Computed values

With r2SCAN+rVV10, we obtain for Sc3HgN in Pm-3m a mass density of 6.76 g/cm^3, a cohesive energy of 4.92 eV per atom and a Fermi-level density of states of 0.163 per eV per atom.
Calculations on AgAlTe2 (silver aluminium telluride) in P-4m2, #115 with r2SCAN+rVV10 yield a cell volume per atom of 30.2 Å^3/atom. Experimentally, AgAlTe2 (I-42d) has a volume of 29.31 Å³/atom (diffraction).
With a learned potential, quasi-harmonic to first order, on a structure that the potential relaxed and DFT didn't, we obtain for Pd3Al7 in Im-3m, #229 an axial thermal expansivity (1/c)(dc/dT) at 300 K from an ML potential of 8.8 ppm/°C.
Calculations on CuHgSBr in Pmma with r2SCAN+D4 yield a m_e* of 0.32 m0.
With r2SCAN+rVV10, we obtain for β-zirconium nitride chloride a mass density of 4.50 g/cm^3, a decomposition energy (negative if stable) of -194 meV/atom and a cohesive energy of 6.22 eV per atom.
Calculations on Pt3Te2 in R-3m, #166 with vdW-DF-cx yield a cell volume per atom of 21.5 Å^3/atom.
With r2SCAN, static, by perturbation theory, we obtain for Sc4O4(OH)3F in Pm, #6 a largest zero-frequency second-harmonic coefficient d for co-polarized fields of 1.56 pm/V and a static Kurtz–Perry effective NLO coefficient d_KP of 0.88 pm/V.
Calculations on MoO3 (molybdic oxide) in P63, #173 with r²SCAN yield a magnetic moment per atom of 0.00 μ_B/atom.